monoclinic Cu2BeSiS3Se [Cm, #8] was studied in PBEsol, where its calculated band gap equals 1.17 eV.
Within CAM-B3LYP, monoclinic Au2CdSiSeS2Te [Cm, #8] is found to have a highest zone-centre vibration of the computed cell of 489.9 cm⁻¹.
Within LDA, tetragonal CsSrAs [P4/nmm, #129] is found to have a lowest optical phonon at the zone centre (negative if imaginary) of 36.09 cm⁻¹.
Within SCAN, trigonal AlBNP [P3m1, #156] ([1-100] axis strained uniaxially by -1%) is found to have a calculated smallest direct gap of 1.734 eV.
Within optB88-vdW, Hf3Zn2In [P4/mmm] is found to have an energy of formation of -0.16 eV/atom.
Within PBEsol, tetragonal Cu2MnI4 [I-42m, #121] is found to have a mean electron mass of 2.54 m_e.
Mg2Cd2HgTe5 [R3m] (at 4.5 GPa) was studied in r2SCAN+rVV10+SOC, where its volume equals 31.1 Å³/atom.
Within PBEsol, AgGeSiAs3 [P1] is found to have a calculated band gap of 0.00 eV.
Within SOGGA, Hf2ZrSe5Te [Cm] is found to have a density of states within about 0.4 eV of the Fermi level of 0.171 states/eV per atom.
tetragonal Cd3Hg2SeTe4 [I-4m2, #119] was studied in r2SCAN, where its mean electron mass equals 0.04 m_e.
As measured, unstrained Sc3InN (Pm-3m) has a volume of 17.60 Å³/atom (diffraction). Within PBEsol, inverse perovskite Sc3InN ([110] axis strained uniaxially by -3.6%) is found to have a volume of 16.8 Å³/atom.
hexagonal V4GaSiC2 [P-6m2, #187] was studied in r2SCAN, where its lowest optical phonon at the zone centre (negative if imaginary) equals 114.3 cm⁻¹.